Mg3CdS4 in Pmn21; a learned potential, harmonic, on a structure that the potential relaxed and DFT didn't; minimum optical mode frequency at Γ from a machine-learning force field (MLFF, imaginary modes negative): 56 cm^-1; ML-potential frequency of the top Gamma-point phonon excluding the LO shift: 366 cm^-1; lowest vibrational wavenumber among modes that double the unit cell (machine-learned force field, negative when imaginary): 48 cm^-1; wavenumber of the largest imaginary mode from a machine-learned force field (written as negative, 0 if absent): 0 cm^-1; highest phonon frequency from a machine-learned interatomic potential: 431 cm^-1; MLIP-predicted mean phonon wavenumber: 235 cm^-1
I2K in I4/mmm; r2SCAN+rVV10; mass per unit volume: 3.71 g cm⁻³; energy relative to competing phases: 38 meV atom⁻¹; E_coh per atom: 2.38 eV atom⁻¹
AlMnSc in P4122, double counting: fixed, kelvin: 600; PBEsol+DMFT at 600 K with a fixed double counting; share of the density of states projected onto magnetic ions at the poorer gap edge in dynamical mean-field theory (0 if there is no gap or a wide band sets it): 0.0 %
ClLa2O2 in I4/mmm; r2SCAN+rVV10; cell volume per atom: 22.3 Å³ per atom
NiSnTe2 in R-3m; DFT-LDA; net magnetic moment μ: 0.00 μB/atom
Br6Mg2Zr in R3m; r2SCAN+rVV10; mass per unit volume: 4.44 g cm⁻³; energy relative to competing phases: 24 meV atom⁻¹; E_coh per atom: 3.66 eV atom⁻¹
AgF4Li2 in I4/mmm; DFT (r2SCAN); mass per unit volume: 4.01 g cm⁻³; energy relative to competing phases: 109 meV atom⁻¹; E_coh per atom: 3.64 eV atom⁻¹
AuBr6CuNa2 in Cm; r2SCAN+rVV10 (remark: the magnetic order is undecided); net magnetic moment μ: 0.00 μB/atom
GdPdP in Pnma; DFT (r2SCAN); heat of formation: -1.32 eV atom⁻¹
CLi in Immm; DFT (r2SCAN); net magnetic moment μ: 0.00 μB/atom
BiLiTe2 in P3m1; hybrid DFT (HSE06); theoretical smallest direct gap: 1.99 eV
Ru3Ta2Ti in P-3m1; DFT (PBE); heat of formation: -0.45 eV atom⁻¹
TlI (thallium iodide) in F-43m; hybrid DFT (HSE06); theoretical energy band gap: 3.23 eV [experimental value: TlI (Cmcm): band gap = 2.8 eV]
I6LiMnTi in P312; r2SCAN+U+rVV10; cell volume per atom: 32.1 Å³ per atom
CrVO4-type titanium(III) phosphate in Cmcm; r2SCAN+rVV10; cell volume per atom: 11.0 Å³ per atom [experimental value: volume = 11.09 Å³/atom (diffraction)]
B4Ta2Zr in Immm; DFT (PBE); net magnetic moment μ: 0.00 μB/atom
CuZn2AlSe4 in I-42m; hybrid DFT (HSE06); cell volume per atom: 22.5 Å³ per atom
CuCo2S4 (copper cobalt sulfide) in Fd-3m; r2SCAN+rVV10; net magnetic moment μ: 0.00 μB/atom
ordered Mg0.5Cd0.5S in P3m1; r2SCAN+rVV10; heat of formation: -1.21 eV atom⁻¹
MnTcO3 in R-3; r2SCAN+U; mass per unit volume: 5.98 g cm⁻³; energy relative to competing phases: 50 meV atom⁻¹
LaOSe in P21/c; G0W0 with spin-orbit coupling; theoretical energy band gap: 1.73 eV
ordered CdGe0.5Si0.5P2 in I-4; DFT (r2SCAN); mass per unit volume: 4.27 g cm⁻³; energy relative to competing phases: 0 meV atom⁻¹; E_coh per atom: 3.26 eV atom⁻¹
FO5RhV2 in Pmn21; DFT (r2SCAN); mass per unit volume: 5.45 g cm⁻³; E_coh per atom: 5.55 eV atom⁻¹; N(EF): 0.077 per eV per atom
MnFe2O4 in P2/m; r2SCAN+U; net magnetic moment μ: 0.71 μB/atom [experimental value: MnFe2O4 (spinel, Fd-3m): saturation moment per atom = 0.643 μB (0 K)]
LiMoO6Ta in P21212, gap: HSE06, wavelength: 589, thickness: 500; r2SCAN+rVV10 with independent particles and HSE06's gap, where absorption reaches 1 per μm; absorption onset (α = 1 μm⁻¹): 4.91 eV
Fe3Mn3P2Si in P-6; DFT (r2SCAN); net magnetic moment μ: 1.50 μB/atom
Br4H8N2 in I4/mmm; G0W0@r2SCAN; theoretical difference between the direct and fundamental G0W0 band gaps without excitonic effects: 0.00 eV
Cs2CeAt6 in I4/m; r2SCAN+rVV10; net magnetic moment μ: 0.00 μB/atom
InNaP2Rb2 in Ibam; DFT (r2SCAN); heat of formation: -0.58 eV atom⁻¹
Ag2NiO4 in Imma; DFT (r2SCAN); heat of formation: -0.42 eV atom⁻¹
pyrochlore La2Ti2O7 in Fd-3m; DFT (r2SCAN); heat of formation: -3.58 eV atom⁻¹
Cs2TlYF6 in Fm-3m; DFT (r2SCAN); bulk elastic modulus: 35 GPa